{"formula": "ZnTe", "sg": "P6_422, hexagonal", "case": "+2.4% isotropic strain within the (11-20) plane", "xc": "r²SCAN", "V/N [Å^3/atom]": 26.7, "expt.": "unstrained ZnTe (F-43m): volume = 28.22 Å³/atom (diffraction)"}
{"formula": "NbO2", "sg": "R3m, rhombohedral", "xc": "rVV10", "V/N [Å^3/atom]": 12.6, "expt.": "NbO2 (I41/a): volume = 11.69 Å³/atom (diffraction)"}
{"formula": "ScCu2InO4", "sg": "P-3m1, trigonal", "xc": "r²SCAN", "V/N [Å^3/atom]": 13.2}
{"formula": "HfCuIn", "sg": "P6_3mc, hexagonal", "xc": "r²SCAN", "V/N [Å^3/atom]": 18.6}